First-principles data

Within rev-vdW-DF2, rock-salt cadmium sulfide (space group Fm-3m) is found to have a density ρ of 5.882 g cm⁻³, an avg. NN distance r_NN of 2.732 Å, a unit cell dimension a of 5.464 Å and an avg. NN distance at the Cd site (3 neighbors) of 2.732 Å. As measured, it has a = 5.464 Å (powder). As measured, CdS (greenockite, hexagonal, P63mc) has a density of 4.82 g/cm³. Within PBE+D3(BJ), NbWSSe3 (space group P3m1) is found to have a density of states within about 0.2 eV of the Fermi energy of 0.490 states/eV per atom. Within revPBE+D3(BJ), Cd2SeTe (space group R3m) (-1% biaxial strain in the (0001) plane) is found to have a V/N of 30.9 A^3/atom. Within DFT (PBEsol), Zn₃Mn (space group P4/mmm) is found to have a unit cell dimension a of 3.798 Å, a c of 3.602 Å, a density ρ of 8.025 g cm⁻³, an avg. NN distance r_NN of 2.617 Å, a shortest Mn–neighbor distance in the first coordination shell of 2.617 Å and a maximum first-shell bond length around manganese of 2.685 Å. Within r2SCAN meta-GGA, HfGeO4 (space group I41/a) (at 20 GPa) is found to have a ΔV/V_0 of -6.865 %. Ge3Si3N8 (space group P-6) (+1.5% biaxial strain in the (0001) plane) was studied in DFT (PBEsol), where its m_e* equals 0.35 m₀. Within DFT (PBEsol), VLaBa₂O₆ (space group I4/m) (remark: doubtful) is found to have a m_e* of 0.96 m₀. bcc iron (space group Im-3m) was studied in revPBE, where its magnetic moment equals 2.23 μB per atom. Experimentally, it has a saturation moment per atom of 2.22 μB (magnetization). Within r2SCAN+rVV10, InBAsSb (space group R3m) is found to have a density of states within about 0.2 eV of the Fermi energy of 0.337 states/eV per atom and an average Fermi velocity of 7.784 10⁵ m/s. Hf5InN6 (space group C2/m) was studied in MACE-MPA-0 (machine-learned potential), where its V/N equals 11.9 A^3/atom. A two-dimensional (2D) nanosheet of SnNbSe₄ (lattice parameters set to VSnSe₄ values) was studied in DFT (PBEsol), where its avg. NN distance r_NN equals 2.598 Å, its distance between the outermost atomic planes equals 3.235 Å and its avg. NN distance at the Nb site (6 neighbors) equals 2.581 Å. HZO (HfZrO₄) (space group C2) was studied in DFT (PBE) (remark: doubtful: it includes the strain energy of another functional's geometry), where its energy per atom referenced to the P-4m2 atomic arrangement equals -0.999 meV/atom. LaSb₅O₁₂ (space group R-3m) was studied in DFT (PBEsol), where its V/N equals 14.2 A^3/atom. Experimentally, LaSb5O12 (R-3m) has a volume of 13.96 Å³/atom (293 K, diffraction). GaScYN₃ (space group Cmmm) (lattice parameters set to YScInN₃ values) was studied in DFT (PBEsol), where its avg. NN distance r_NN equals 2.196 Å and its avg. NN distance at the Ga site (6 neighbors) equals 2.291 Å. Within HSE06@PBE, Zn₃MgO₄ (space group Cm) (under 7.5 GPa pressure) is found to have a calculated direct band gap of 3.277 eV. Measurements on Zn3MgO4 (alloy, P63mc) find a band gap of 3.83 eV (film, optical absorption). Fe3Se4 (space group C2/m) (no spin) was studied in WC, where its density of states within about 0.4 eV of the Fermi energy equals 0.917 states/eV per atom.